DFT results

With HSE06, we obtain for TaNbCo<sub>2</sub>Si<sub>2</sub> (space group P-4m2, No. 115) a volume of 14.4 Å³/atom.

Calculations on Ba<sub>2</sub>CuO<sub>2</sub>Se (space group P4/mmm, No. 123) with r2SCAN+rVV10 yield a volume of 19.8 Å³/atom.

As measured, AlN (P63mc) at ambient pressure has a volume of 10.43 Å³/atom (diffraction). Calculations on rock salt aluminum nitride (5 GPa) with PBEsol yield a volume of 8.1 Å³/atom.

Calculations on BaMg<sub>2</sub>P<sub>2</sub> (space group I4/mmm, No. 139) with vdW-DF2 yield a volume of 25.3 Å³/atom.

Calculations on RuPSe (space group P21/c) (+0.75% biaxial strain in the (001) plane) with r²SCAN yield a volume of 16.6 Å³/atom.

Calculations on NbPt (space group Pmma, No. 51) with mBEEF yield a volume of 15.7 Å³/atom.

With r²SCAN, we obtain for HfTiAu2 (space group P4mm) a volume of 18.1 Å³/atom.

With HSE12, we obtain for TaNb2C3 (space group P-62c) a volume of 11.9 Å³/atom.

With SevenNet-l3i5+D3(BJ) (machine-learned potential), we obtain for Zn<sub>6</sub>S<sub>2</sub>Te<sub>3</sub>Se (space group P1, No. 1) a volume of 24.2 Å³/atom.

With SevenNet-l3i5 (machine-learned potential), we obtain for Co<sub>2</sub>SiGe<sub>2</sub> (space group P-3m1, No. 164) a volume of 13.3 Å³/atom.

With r²SCAN, we obtain for HfSn<sub>2</sub>O<sub>6</sub> (space group P-31m, No. 162) a volume of 12.1 Å³/atom.

With PET-OMat-S (machine-learned potential), we obtain for Ti<sub>2</sub>Ru<sub>3</sub>Al (space group P4/mmm, No. 123) a volume of 14.3 Å³/atom.

Calculations on Pb<sub>4</sub>Se<sub>2</sub>STe (space group Cm, No. 8) (uniaxially strained by +2% along [001]) with optB88-vdW yield a volume of 31.9 Å³/atom.

With HISS, we obtain for Pb<sub>3</sub>CdS<sub>2</sub>Se<sub>2</sub> (space group R3m, No. 160) a volume of 26.0 Å³/atom.

With optPBE-vdW, we obtain for WMoIrCo (space group Pmmm) a volume of 14.3 Å³/atom.

Calculations on rock-salt CaSe (space group Fm-3m) with optB88-vdW yield a volume of 26.1 Å³/atom.